{"formula": "Na3In2GaO6", "sg": "P-31m", "xc": "DFT-r2SCAN", "V/N [Å³/atom]": 11.9}
{"formula": "CuNiIr", "sg": "I4mm, tetragonal", "case": "5 GPa", "xc": "DFT-PBEsol", "V/N [Å³/atom]": 11.8}
{"formula": "InZnRh2", "sg": "P4/mmm, tetragonal", "case": "+2% (110) biaxial strain", "xc": "PET-OMat-S (machine-learned potential)", "V/N [Å³/atom]": 15.7}
{"formula": "AuGaTe2", "sg": "P3m1", "xc": "r2SCAN+rVV10", "V/N [Å³/atom]": 28.6}
{"formula": "AlAgO2", "sg": "P6_3/mmc, hexagonal", "case": "uniaxial [0001] strain of +3%", "xc": "DFT (LDA)", "V/N [Å³/atom]": 10.9, "measured": "unstrained AlAgO2 (P63/mmc): volume 11.09 Å³/atom (diffraction)"}
{"formula": "ScB4N5", "sg": "I-4m2, tetragonal", "xc": "DFT (LDA)", "V/N [Å³/atom]": 7.0}
{"formula": "MgGeN2", "sg": "I-42d", "xc": "r2SCAN+D3(BJ)-ATM", "V/N [Å³/atom]": 11.6}
{"formula": "Hf2W3CN4", "sg": "P3m1", "xc": "DFT-PBEsol", "V/N [Å³/atom]": 10.7}
{"formula": "Bi2ZnK2Cs2", "sg": "R-3m, rhombohedral", "xc": "SOGGA", "V/N [Å³/atom]": 47.2}
{"formula": "ordered PtSi0.5Ge0.5", "sg": "Pmc2_1, orthorhombic", "xc": "OFR2", "V/N [Å³/atom]": 15.7}
{"formula": "CrC2", "sg": "P6/mmm", "xc": "SCAN", "remark": "not the ground state", "V/N [Å³/atom]": 8.0}
{"formula": "TaNaOCl4", "sg": "C2, monoclinic", "xc": "HSE06+D3(BJ)", "V/N [Å³/atom]": 21.9}
{"formula": "CsC2O2", "sg": "C2/m", "case": "+1.2% uniaxial strain along [010]", "xc": "DFT-PBEsol", "V/N [Å³/atom]": 18.8}
{"formula": "Nb2Ta2CN", "sg": "P3m1, trigonal", "xc": "DFT-r2SCAN", "V/N [Å³/atom]": 13.7}
{"formula": "MoHfS4", "sg": "R3m, rhombohedral", "xc": "rVV10", "V/N [Å³/atom]": 20.3}
{"formula": "Au2AgTeSe3Cl", "sg": "Cm, monoclinic", "xc": "DFT-PBEsol", "V/N [Å³/atom]": 25.5}
{"formula": "Al3Fe4", "sg": "I4/mmm, tetragonal", "case": "uniaxial [001] strain of +1.5%", "xc": "PET-OMat-S (machine-learned potential)", "V/N [Å³/atom]": 12.6}
{"formula": "Si", "sg": "C2/m, monoclinic", "case": "+1.5% (001) biaxial strain", "xc": "spline MEAM (force field)", "V/N [Å³/atom]": 20.8, "measured": "unstrained Si (Fd-3m): volume 20.02 Å³/atom (diffraction)"}
{"formula": "ordered CuIn0.5Ga0.5Te2", "sg": "I-42m, tetragonal", "case": "+1% (001) biaxial strain", "xc": "DFT-PBEsol", "V/N [Å³/atom]": 28.4}
{"formula": "B1 PbTe", "case": "uniaxial [111] strain of +3.6%", "xc": "DFT-HSE06", "V/N [Å³/atom]": 35.0, "measured": "unstrained PbTe (Fm-3m): volume 33.90 Å³/atom (diffraction)"}
{"formula": "Sn2Cu2Ni3Co", "sg": "Fmmm, orthorhombic", "xc": "SCAN+rVV10", "V/N [Å³/atom]": 12.7}
{"formula": "SnKF3", "sg": "P2_1/m, monoclinic", "xc": "DFT-PBEsol", "V/N [Å³/atom]": 19.9, "measured": "SnKF3 (P-1): volume 19.00 Å³/atom (293 K, diffraction)"}
{"formula": "Ga4Ti2Lu", "sg": "I4/mmm, tetragonal", "xc": "rMS-RPBEl", "V/N [Å³/atom]": 17.4}
{"formula": "Ti2Ru2C3N", "sg": "Cmmm", "xc": "HSE12s", "V/N [Å³/atom]": 9.9}
{"formula": "hcp Rh", "case": "12 GPa", "xc": "MEAM (force field)", "V/N [Å³/atom]": 13.2, "measured": "Rh (Fm-3m) at ambient pressure: volume 13.75 Å³/atom (diffraction)"}
{"formula": "Pt8Re", "sg": "I4/mmm, tetragonal", "xc": "DFT-HSE06", "V/N [Å³/atom]": 15.0}
{"formula": "Ba2Y2LiAg3", "sg": "I4mm", "case": "-1% uniaxial strain along [001]", "xc": "HISS", "V/N [Å³/atom]": 29.7}
{"formula": "ZnMg5O6", "sg": "P4/mmm, tetragonal", "case": "+3% (001) biaxial strain", "xc": "DFT-PBEsol", "V/N [Å³/atom]": 9.8}
{"formula": "NiCrV4", "sg": "P4/mmm, tetragonal", "xc": "r2SCAN+rVV10", "V/N [Å³/atom]": 12.3}
{"formula": "NaHF2", "sg": "Pnnm, orthorhombic", "xc": "DFT-r2SCAN", "V/N [Å³/atom]": 10.9, "measured": "NaHF2 (R-3m): volume 11.98 Å³/atom (diffraction)"}
{"formula": "ordered Mg0.75Zn0.25Te", "sg": "R-3m, rhombohedral", "xc": "WC", "V/N [Å³/atom]": 25.7}
{"formula": "Ca2N2F", "sg": "C2/c, monoclinic", "case": "+2% (001) biaxial strain", "xc": "PET-OMat-S (machine-learned potential)", "V/N [Å³/atom]": 15.5}